Calculations on cubic Mn4C in Pm-3m with r²SCAN yield a bulk modulus B of 102 GPa.

With r2SCAN+rVV10, we obtain for monoclinic CdV2O5Cl2 in C2/m a net magnetic moment μ of 0.00 Bohr magnetons per atom.

With r²SCAN, we obtain for rhombohedral Gd2Th3C in R-3m a calculated band-gap energy of 0.00 eV.

Calculations on Sr5Cr4O9 in Cmmm with r²SCAN yield a max. atomic moment of 2.76 Bohr magnetons, a magnetization of 0.00 T and an energy gain of the FM state over the most stable alternative spin configuration of -273 meV per magnetic atom.

With r2SCAN+U, we obtain for orthorhombic TlYCo2O6 in Pmc21 an atomic volume of 10.3 Å3/atom.

Calculations on monoclinic Rb2HfOF4 in C2/m with r2SCAN+rVV10 yield a net magnetic moment μ of 0.00 Bohr magnetons per atom.

With r²SCAN, we obtain for Na3BiO4 in Pmn21 an atomic volume of 16.7 Å3/atom. Measurements on Na3BiO4 (P2/c) find a volume of 13.08 Å³/atom (diffraction).

Calculations on trigonal Sn2TeS6 in P-31m with GGA-PBE yield a formation energy from the elements of -0.22 eV per atom.

Calculations on Pb2Hg4CdF10 in I4/mmm with G0W0 with spin-orbit coupling yield a calculated band-gap energy of 3.95 eV.

Calculations on tetragonal Ca2EuMg2 in P42/mnm with GGA-PBE yield a mass density of 2.68 g/cm3, an E_hull (compound itself excluded from the hull) of 20 meV per atom, an atomisation energy per atom of 1.81 eV per atom and an electronic density of states at the Fermi level N(E_F) of 0.96 per eV per atom.

Calculations on TlBF4 in F-43m with GGA-PBE yield an atomic volume of 18.3 Å3/atom. In experiments on TlBF4 (Pnma), the volume is 16.17 Å³/atom (diffraction).

Calculations on NaMn4SbSe3 in Imm2 with r²SCAN yield a max. atomic moment of 4.17 Bohr magnetons, a magnetization of 0.00 T and an energy gain of the FM state over the most stable alternative spin configuration of -273.9 meV per magnetic atom.

With GGA-PBEsol, we obtain for brannerite-type thorium titanate a formation energy from the elements of -3.40 eV per atom. As measured, it has a formation enthalpy of -3097 kJ/mol (298 K, oxide melt drop solution calorimetry).

Calculations on rhombohedral RbKGe2Cl6 in R3 with r2SCAN+rVV10 yield a mass density of 2.75 g/cm3, an E_hull (compound itself excluded from the hull) of 32 meV per atom and an atomisation energy per atom of 3.30 eV per atom.

Calculations on RbVMoCl6 in P1 with r2SCAN+U+rVV10 yield an atomic volume of 28.4 Å3/atom.

Calculations on Cs2AgF5 in P4/mmm with r²SCAN yield a net magnetic moment μ of 0.00 Bohr magnetons per atom.

Calculations on triclinic LiZnFeV2O8 in P1 with r2SCAN+U yield an atomic volume of 12.3 Å3/atom.

With HSE, we obtain for cubic KNa2Bi in Fm-3m a calculated direct band gap of 0.46 eV.

Calculations on tetragonal Ni3SiH in P4/mbm with r²SCAN yield a calculated band-gap energy of 0.00 eV.

With r2SCAN+U, we obtain for Cr2TiO6 in P42/mnm a net magnetic moment μ of 0.44 Bohr magnetons per atom.

Calculations on tetragonal AsTeO4F in P4/n with r2SCAN+rVV10 yield a mass density of 4.78 g/cm3, an E_hull (compound itself excluded from the hull) of -11 meV per atom and an atomisation energy per atom of 3.98 eV per atom.

With GGA-PBE, we obtain for rhombohedral B7O9F3 in R3 an atomic volume of 27.6 Å3/atom.

Calculations on monoclinic Ra2CePaO6 in C2/m with r²SCAN (remark: the magnetic order is undecided) yield a net magnetic moment μ of 0.10 Bohr magnetons per atom.

Calculations on triclinic Na3Li4Cu2Cl11 in P-1 with r²SCAN yield a max. atomic moment of 0.58 Bohr magnetons, a magnetization of 0.00 T and an energy gain of the FM state over the most stable alternative spin configuration of -6 meV per magnetic atom.

With r2SCAN+rVV10, we obtain for orthorhombic CsPd2F5 in Imma a bulk modulus B of 45 GPa.

Calculations on tetragonal Mg2Cd2SeS3 in P-4m2 with DD-r2SCANH with spin-orbit coupling yield a bandgap difference (lowest direct − fundamental, DD-r2SCANH) of 0.00 eV.

Calculations on orthorhombic K2AuBi in Cmcm with r²SCAN yield an atomic volume of 35.5 Å3/atom.

Calculations on RbSnIBr2 in Pnma with r2SCAN+rVV10 yield an atomic volume of 38.3 Å3/atom.

Calculations on Li2BaGeSe4 in I-42m (no spin) with GGA-PBE yield an atomic volume of 26.3 Å3/atom.

With GGA-PBE, we obtain for hexagonal CaScGeH in P-6m2 a mass density of 3.37 g/cm3, an E_hull (compound itself excluded from the hull) of 164 meV per atom, an atomisation energy per atom of 3.54 eV per atom and an electronic density of states at the Fermi level N(E_F) of 0.11 per eV per atom.

With HSE, we obtain for monoclinic Rb5Sc3Mo2S10 in C2/m a calculated direct band gap of 1.93 eV.

Calculations on rhombohedral Cs2Sr3Ge2Si6 in R-3m with HSE yield a calculated band-gap energy of 1.59 eV.